DFT results

lanthanum copper oxyselenide (P4/nmm, no. 129); DFT-PBE; calculated band gap 1.5 eV [observed: band gap = 2.8 eV (ZrCuSiAs type)]
Rb4Ge(P2S6)2 (C2/c); r2SCAN+D4; calculated band gap 2.5 eV [observed: Rb4Ge(P2S6)2 (monoclinic): band gap = 3.0 eV]
AgAsSe2 (R-3m, no. 166), single point on the r2SCAN geometry; r2SCAN0; calculated band gap 1.0 eV [observed: AgAsSe2 (rocksalt (B1), Fm-3m): band gap = 0.9 eV]
marcasite-type OsP2 (Pnnm), on the r2SCAN structure; evGW0; calculated band gap 1.2 eV [observed: band gap = 1.2 eV (powder, 300 K, optical reflectance)]
Ag2PdO2 (Immm); hybrid DFT (HSE06); calculated band gap 1.0 eV
sodium trititanate (P21/m, no. 11); hybrid DFT (HSE06); calculated band gap 4.9 eV [observed: optical gap = 3.7 eV (pristine, undoped, UV-vis diffuse reflectance)]
KSb5S8 (Pc, no. 7); HSE06+D3; calculated band gap 2.1 eV [observed: optical gap = 1.82 eV (crystalline)]
α-tin selenide (Pnma, no. 62); r2SCAN+rVV10; calculated band gap 0.9 eV [observed: band gap = 0.88 eV (polycrystal, 95% dense, UV-Vis-NIR reflectance)]
CsBiGeS4 (P21/c); PBE0; calculated band gap 3.6 eV [observed: CsBiGeS4 (monoclinic): band gap = 2.28 eV]
EuO (Fm-3m); RPBE; calculated band gap 0.0 eV [observed: band gap = 1.12 eV]
monoclinic GaTe (C2/m), on the r2SCAN+rVV10 structure; G₀W₀@PBE; calculated band gap 1.7 eV [observed: band gap = 1.8 eV (layered, 0 K)]
Na6Si3OS8 (P21/c, no. 14), single point on the r2SCAN geometry; r2SCANh; calculated band gap 4.7 eV [observed: Na6Si3OS8 (monoclinic): band gap = 3.57 eV]